First-principles data

WC-type niobium mononitride (P-6m2); PBEsol; mean atomic volume 10.6 Å3/atom; vs expt.: volume 10.44 Å³/atom (diffraction)
ordered Sc0.8Al0.2N (I4/mmm), pressure: 10 GPa; r²SCAN; mean atomic volume 10.4 Å3/atom